Simulation summary

formula & symmetry & system & theory & remark & atomic volume [A^3/atom] & experiment \\
\hline
SnMnTl$_2$Te$_4$ & #121 & - & PBEsol & - & 30.4 & volume = 31.72 Å³/atom (175 K, diffraction) \\
AgNiNb$_6$ & #200 & - & r²SCAN & - & 17.1 & - \\
orthorhombic CoMnSi & - & - & r²SCAN & - & 12.0 & volume = 12.34 Å³/atom (diffraction) \\
iron diboride (FeB$_2$) & #191 & - & WC & - & 7.2 & volume = 8.12 Å³/atom (diffraction) \\
C$_5$H$_5$ClIN & #11 & -1.5% strain applied along the [001] axis & r²SCAN+D4 & - & 14.1 & unstrained C5H5ClIN (P21/m): volume = 14.63 Å³/atom (295 K, diffraction) \\
Ge$_2$SeTe & #11 & - & rev-vdW-DF2 & - & 25.3 & - \\
VSeTe & #156 & - & LDA & doubtful & 20.6 & - \\
Hf4WN4 & I4/m & - & PBEsol & - & 12.0 & - \\